{"formula": "alpha-nickel(II) sulfide", "case": "[1-100] axis strained uniaxially by +2%", "xc": "r²SCAN", "atomic volume [Å³ per atom]": 13, "experiment": "unstrained NiS (P63/mmc): volume 13.71 Å³/atom (300 K, diffraction)"}
{"formula": "Li2HfMoO6", "sg": "R3", "case": "[0001] axis strained uniaxially by -1.5%", "xc": "GGA-PBEsol", "unit cell dimension a [angstrom]": 5.171, "unit cell dimension c [angstrom]": 13.56, "theoretical density [g/cc]": 6.099, "average nearest-neighbor distance ⟨dNN⟩ [angstrom]": 1.940, "minimum first-shell distance around O [angstrom]": 1.843, "largest O–ligand distance in the first coordination shell [angstrom]": 2.171}
{"formula": "germanium monoxide (GeO)", "sg": "P4/nmm", "xc": "r2SCAN+SOC", "harmonic average of the effective mass of holes over crystal directions [m_0]": 1.336}
{"formula": "wurtzite beryllium oxide", "sg": "P6_3mc", "xc": "GW (G0W0 from PBE)", "calculated band gap [eV]": 10.1, "experiment": "band gap 10.63 eV (wurtzite, 77 K, direct)"}
{"formula": "trigonal indium sulfide", "sg": "P-3m1", "case": "(0001) plane strained biaxially by +2%, remaining dimensions unchanged", "xc": "HSE06@PBE", "calculated band gap [eV]": 1.3, "experiment": "In2S3 (γ, P-3m1): optical gap 1.88 eV (300 K, As-doped, absorption)"}
{"formula": "Ru2FeNi", "sg": "C2/m", "case": "+2.4% isotropic strain within the (001) plane", "xc": "GGA-PBEsol", "net spin moment [μ_B/atom]": 0.6}
{"formula": "TiPtSi", "sg": "F-43m", "case": "-0.8% isotropic strain within the (001) plane", "xc": "GGA-PBE", "theoretical density [g/cc]": 8.825, "average nearest-neighbor distance ⟨dNN⟩ [angstrom]": 2.549, "minimum first-shell distance around Pt [angstrom]": 2.549, "largest Pt–ligand distance in the first coordination shell [angstrom]": 2.549, "lattice strain perpendicular to the (001) planes [%]": 0.970}
{"formula": "ScCrH2", "sg": "Pmmm", "case": "+2% uniaxial strain along [001]", "xc": "GGA-PBEsol", "largest H–ligand distance in the first coordination shell [angstrom]": 1.987, "average transverse strain [%]": -0.645}
{"formula": "MoSiC2", "sg": "P3m1", "case": "(0001) plane strained biaxially by +2.4%, remaining dimensions unchanged", "xc": "GGA-PBEsol", "calculated band gap [eV]": 0.0}
{"formula": "W3Mo2", "sg": "C2/m", "xc": "r²SCAN", "unit cell dimension a [angstrom]": 10.01, "lattice parameter b [angstrom]": 3.165, "unit cell dimension c [angstrom]": 7.079, "theoretical density [g/cc]": 15.57, "average nearest-neighbor distance ⟨dNN⟩ [angstrom]": 2.739, "lattice angle β of the conventional cell [degrees]": 135.0}
{"formula": "ordered In0.5Ga0.5Se0.5Te0.5", "case": "nanosheet, biaxial in-plane strain ε = +1.2%", "xc": "AM05", "harmonic average of the effective mass of holes over crystal directions [m_0]": 0.213, "strain energy [meV per atom]": 2.005, "average in-plane stress σ2D (+ tensile, − compressive) [N/m]": 0.704}
{"formula": "Sr6GaAs5", "sg": "P6_3/mcm", "xc": "PET-OMAD-S (machine-learned potential)", "bulk modulus K [GPa]": 30}